Experiment gives GaSb (P63mc) a band gap of 0.84 eV (nanostructure, monochromated valence EELS onset).
Task: estimate the GLLB-SC result for the (112̄0) 2H-gallium antimonide surface (6.5 Å slab).
Answer: computed band gap 1.02 eV

Task: estimate the GGA-PBEsol result for the (100) LaFeGe₃ surface (space group I4mm) (4.3 Å slab).
Answer: computed band gap 0.00 eV

Task: estimate the r²SCAN+D3(BJ) result for a sheet of Bi₅SbTe₉ (space group Cm) (number of layers: 2).
Answer: computed band gap 0.84 eV

Q: What does LDA give for ordered K₀.₅Na₂.₅Sb (space group P3m1)?
A: The computed band gap is 0.43 eV.